Computed values

compound	symmetry	case	theory	remark	result	measured
RuNiGe	P4/nmm	-	LDA	-	net spin moment 0.10 Bohr magnetons per atom	-
InAgAuCu	#131	-	SevenNet-0 (machine-learned potential)	-	bulk modulus B 104 GPa	-
InScS₂	#160	-	PBEsol	-	C44 23.72 GPa; polycrystalline Poisson's ratio ν (Hill average) 0.264; longitudinal sound speed in the polycrystalline material 4.630 km s⁻¹; v_t (polycrystal) 2.622 km s⁻¹; Debye temperature Θ_D from the average sound velocity 312.0 K	-
LaRh2Si2C	I4/mmm	-	HSE06	-	C33 310.7 GPa; C44 58.74 GPa; polycrystalline Poisson's ratio ν (Hill average) 0.319; longitudinal sound speed in the polycrystalline material 6.179 km s⁻¹; v_t (polycrystal) 3.188 km s⁻¹; Debye temperature Θ_D from the average sound velocity 421.3 K	-
ZnCu₂Pd₂	#139	-	PBEsol	-	bulk modulus B 175 GPa	-
In₂ScYN₄	#99	(001) biaxial strain, ε = +2%	r²SCAN	without LO-TO splitting	highest optical phonon frequency at Γ 645 cm-1	-
HgPb₆S₆Se	#160	-	PBEsol	-	E_form -0.30 eV atom⁻¹	-
AlGaInP₃	#156	-	r2SCAN+D3(BJ)	-	average volume per atom 21.9 Å^3/atom	-
Pt₆CoFe₂Hf₃	#12	-	r²SCAN	doubtful: the result may have an error that comes from the set-up or the analysis	maximum zone-centre phonon frequency ω_max of the modelled cell 209.2 cm-1	-
HfSnS₂Se₂	#156	-	r2SCAN+rVV10	-	minimum optical phonon frequency ω_min at the Γ point (imaginary modes negative) 13.96 cm-1	-
ZnCd₂MgS₄	#160	-	M06-2X	-	computed VBM–CBM gap 4.94 eV	-
SnZnCu₂S₄	#82	-	PBEsol	doubtful: the gap is so narrow that the bands may be crossed or inverted	computed VBM–CBM gap 0.11 eV	-
HfGa₂MgO₆	#146	-	MVS	-	computed minimum direct band gap 4.944 eV	-
GaAuNi₂	#225	-	PBEsol	-	DOS within ~0.2 eV of E_F 0.574 states/eV per atom; average band velocity magnitude at E_F 5.476 10⁵ m/s	-
PtCoHf₂Ge₂	#156	-	MACE-MPA-0 (machine-learned potential)	-	bulk modulus B 147 GPa	-
RbIO₃	#160	using the CsIO₃ cell parameters	GW (G0W0@PBE)	-	computed minimum direct band gap 5.305 eV	unstrained RbIO3 (R3m): optical gap 4.0 eV (at an unstated temperature)